With r²SCAN, we obtain for TiOBr (Pmmn) a cell length a of 3.505 angstrom, a lattice constant b of 3.773 angstrom and a cell length c of 8.803 angstrom. As measured, it has a = 3.485 Å (short in-plane axis, on the paper's own axes).